DFT results

InSnSb in P3m1 by r2SCAN+rVV10 -> rigidity modulus 24 GPa, Young's modulus E 62 GPa
KScHBP2O9 in P-1 by HSE06 hybrid DFT -> computed band gap E_g 7.1 eV
Sc4SeS4 in I4/m, wavelength: 633, thickness: 10 by r2SCAN meta-GGA -> minimum principal-axis plasma energy ħω_p,min 2.89 eV, plasma frequency anisotropy ω_p,mid/ω_p,max along the principal axes 0.62, width of the transparency window above the lowest plasmon 0.08 eV, reflectance R at λ = 633 nm 7 %, LSPR quality factor −ε′/ε″ (λ = 633 nm) 0.00, color coordinate L* 43
Nd2Pt2O7 in Fd-3m by G₀W₀@r2SCAN (remark: 4f levels left out) -> computed QP gap at the G0W0 level 2.66 eV
Mg6Se5S in C2/m, (131) surface by r2SCAN meta-GGA -> IP 5.6 eV
Ag2HgGeSeS3 in Cm by r2SCAN meta-GGA -> cell volume per atom 24 Å3/atom
GdCoSi(001) in P4/nmm by r2SCAN meta-GGA -> meta-GGA (r2SCAN) adsorption energy for *O -1.955 eV
CaScSb in I4/mmm, (001) surface by BEEF-vdW, on RPBE's structures -> E_ads(O) from BEEF-vdW -1.23 eV
Rh4GeSb3 in Pm by r2SCAN+rVV10 -> surface energy of the most stable facet and termination 1.46 J m-2
Sc2(CN2)3 in R-3c, interstitial Al by r2SCAN meta-GGA (remark: with one Sc atom pushed out of its site) -> ΔV_rel(Al_i) -27.8 Å^3
Mg3TiO2(BO3)2 in P21/m by r2SCAN meta-GGA -> density 3.29 g/cm^3, decomposition energy ΔE_d (compound minus competing phases) 102 meV atom⁻¹, cohesive energy 6.10 eV per atom; vs measured: Mg3TiO2(BO3)2 (warwickite, Pnma): density 3.35 g/cm³
ScNi2In2 in P-3m1, pH: 7 by a Pourbaix diagram (r2SCAN, with tabulated energies of ions and oxides) -> Pourbaix decomposition energy at pH 7 and 1.23 V 4.22 eV per atom, fraction of non-O, non-H atoms dissolved or released as gas at pH 7 and 1.23 V 40 %, V(O-containing solid products)/V(parent) at pH 7, E = 1.23 V 1.8
ZnAs2 in P21/c, (100) surface by r2SCAN+rVV10 -> IP 4.6 eV
VO(AsO4) in P21/c by DD-r2SCANH with spin-orbit coupling -> DD-r2SCANH minimum direct gap minus fundamental gap 0.01 eV
Zn16TaNb7N24 in Pm by r2SCANh -> total magnetic moment per atom 0.0 μB per atom
InSbTe2(0001) in R3m by r2SCAN+rVV10 -> surface formation energy 0.3 J m-2
La13Ga2 in P-1, (1-21) surface by r2SCAN meta-GGA -> WF 3.1 eV
K16Na16HfO3(TeO3)15 in P3 by r2SCAN meta-GGA -> cell volume per atom 18 Å3/atom
Mg2Si2AsP3 in C2 by HSE06 hybrid DFT -> total magnetic moment per atom 0.0 μB per atom
Bi2S3 in R-3m by r2SCAN+rVV10 -> total magnetic moment per atom 0.0 μB per atom
Hg15Cd16MnO16Se16 in P1 by r2SCAN meta-GGA (remark: the magnetic order is undecided) -> total magnetic moment per atom 0.1 μB per atom
Tb18RuOs35Si36 in C2 by r2SCAN meta-GGA (remark: 4f moments left out) -> total magnetic moment per atom 0.0 μB per atom
ZnSnC8O8N12H20Cl4 in P-1 by an optimally tuned hybrid (PBE-based) -> tuned short-range Hartree–Fock exchange fraction 40.1 %, second central moment of the Wannier function used in the tuning procedure 7.98 Å²
PdGaSn in F-43m, (111) surface by r2SCAN meta-GGA (remark: on the Ga side of (111), O next to Ga, H to Ga and Pd) -> r2SCAN dissociative adsorption energy of H2O (adjacent fragments) -0.35 eV
MgTi5Ga3 in P63/mcm by r2SCAN meta-GGA -> E_f -0.4 eV per atom
InAsTe3 in R3m, (01-18) surface by r2SCAN+rVV10 -> surface formation energy 0.3 J m-2
Y3GaO in Cmcm by r2SCAN meta-GGA -> E_f -1.6 eV per atom
InSn2Br5 in I4/mcm by r2SCAN+rVV10 -> total magnetic moment per atom 0.0 μB per atom
doubly ordered perovskite NaYNiWO6 by r2SCAN meta-GGA -> total magnetic moment per atom 0.0 μB per atom
beta1-NiZn in P4/mmm by r2SCAN meta-GGA -> degree of current spin polarization (negative when minority-spin dominated) 0.00 %, minimum directional plasma frequency 5.52 eV, maximum plasma frequency over all directions 8.07 eV, electron mean free path–resistivity product λρ_0 9.8 10⁻¹⁶ Ω m², ρλ along the best axis 6.3 10⁻¹⁶ Ω m², highest ρλ among the transport axes 13.6 10⁻¹⁶ Ω m²
CaMg2Bi2 in P-3m1 by HSE06 hybrid DFT -> computed direct band gap 1.08 eV, computed band gap including spin-orbit coupling 0.47 eV
half-Heusler LiMgBi by r2SCAN meta-GGA -> E_f -0.5 eV per atom